DFT results

Compound  Symmetry  System  experiment  Theory  Remark  Result
Lu₂CaO₄  Cmcm, no. 63  -  -  PBEsol  -  enthalpy of formation -3.41 eV per atom
Al2BiSe  R-3m  -  -  HSE06  -  bulk elastic modulus 63 GPa
Si₇C  P4̄m2, no. 115  under biaxial strain of +1% in the (001) plane  -  r2SCAN  -  average volume per atom 17.6 A^3/atom
BiPb₂SbSe₅  Cm, no. 8  -  -  LDA  -  average electron effective mass 0.21 m₀
AgCu  P3̄m1, no. 164  -  -  optPBE-vdW  -  bulk elastic modulus 101 GPa
Zn₆CdZr₂  P6/mmm, no. 191  -  -  SG4  without LO-TO splitting  highest phonon wavenumber at q = 0 (without LO–TO splitting) 227 1/cm
CdZnBa₄As₄  Cm, no. 8  -  -  PBEsol  without LO-TO splitting  highest phonon wavenumber at q = 0 (without LO–TO splitting) 174 1/cm
rock-salt ScSe  Fm-3m  -1% biaxial strain in the (001) plane  -  LDA  -  near-Fermi-level density of states (DOS, window half-width ≈ 0.2 eV) 0.559 states/eV per atom; average v_F 6.912 10⁵ m/s; E_strained − E_unstrained 3.566 meV/atom; direction-averaged in-plane stress σ_ip (positive for tension) -2.899 GPa
TiGeO4  Cmmm  at 5 GPa  -  HSE06  -  calculated smallest direct gap 2.925 eV
AgMoHf₂  P4/mmm, no. 123  -  -  HSE06  -  enthalpy of formation -0.08 eV per atom
cadmium sulfide  P4₂/mnm, no. 136  -  CdS (F-43m): volume = 24.81 Å³/atom (diffraction)  PBEsol  -  average volume per atom 26.1 A^3/atom
Si4GeSn3  R3m  -  -  HSE06  -  near-Fermi-level density of states (DOS, window half-width ≈ 0.2 eV) 0.118 states/eV per atom; G_H 36.48 GPa; aggregate Young's modulus Y (VRH) 91.56 GPa; elastic stiffness constant C11 105.7 GPa; elastic stiffness constant C12 39.78 GPa; elastic stiffness constant C13 32.35 GPa